First-principles data

PET-OMat-S+D3(BJ) (machine-learned potential) gives Zn6TeS5 (P31m) a shear modulus (Hill average) of 29.15 GPa, a Young's modulus (Hill average) of 76.73 GPa, an elastic constant C11 of 110.6 GPa, an elastic constant C12 of 53.93 GPa, an elastic constant C13 of 40.14 GPa and an elastic constant C33 of 136.3 GPa. HSE06 predicts that hexagonal Gd2O3 (P-3m1) ((10-10) biaxial strain, ε = +0.5%) has a largest spin moment on one atom of 6.844 μB. r²SCAN gives NiPd4Ru4 (I4/mmm) (uniaxial [001] strain of +3%) a density of states within about 0.2 eV of the Fermi level of 1.463 states/eV per atom, an energy relative to the unstrained cell of 9.073 meV/atom and a uniaxial stress, positive in tension of 7.133 GPa. r2SCAN+D3(BJ) predicts that Ti2TaSe4Te2 (P3m1) has a calculated band gap of 0.00 eV. MACE-MPA-0+D3(BJ) (machine-learned potential) predicts that Re2Nb2S7Te (Pm) has a volume of 18.9 Å³ per atom. r²SCAN gives La2NAs (P4/nmm) an energy of formation of -1.65 eV per atom. r²SCAN predicts that Co2Lu2O3Se2 (I4/mmm) (remark: not the ground state) has a net moment of 0.67 μB per atom. HSE06+D3(BJ) gives HfPt2Se3Te3 (P3m1) an energy of formation of -0.63 eV per atom. PBEsol gives HfZrO4 (Pmmm) a hole mass (harmonic mean over directions) of 1.948 m_e. PBEsol gives Hg2Mg2SSe3 (P3m1) a bulk modulus of 51 GPa. vdW-DF3-opt1 gives HgMg2S2Te (P3m1) (+1% uniaxial strain along [0001]) an energy relative to the unstrained cell of 0.409 meV/atom and a uniaxial stress, positive in tension of 0.565 GPa. r²SCAN predicts that W2ZrSe4Te2 (P3m1) (remark: doubtful: it includes the strain energy of another functional's geometry) has an energy of formation of -0.57 eV per atom. r²SCAN gives Ni5Cu5Co2 (C2/m) ((001) biaxial strain, ε = +1.5%) a lattice constant a of 10.77 Å, a lattice constant b of 3.502 Å, a lattice constant c of 7.916 Å, a density of 9.118 g/cm³, a mean distance to the nearest neighbour of 2.468 Å and a shortest distance from Cu to its first shell of neighbours of 2.466 Å. When unstrained Mg2As2O7 (C2/m) is measured, the volume is 11.77 Å³/atom (diffraction). r2SCAN+rVV10 gives thortveitite-type Mg2As2O7 (uniaxial [010] strain of +2%) a volume of 11.8 Å³ per atom. HSE06@PBE gives GaAl4NP4 (Imm2) (uniaxial [001] strain of +1%) a calculated smallest direct gap of 1.428 eV. RS-DDH gives PdK2S2 (Cmc21) a calculated smallest direct gap of 3.012 eV.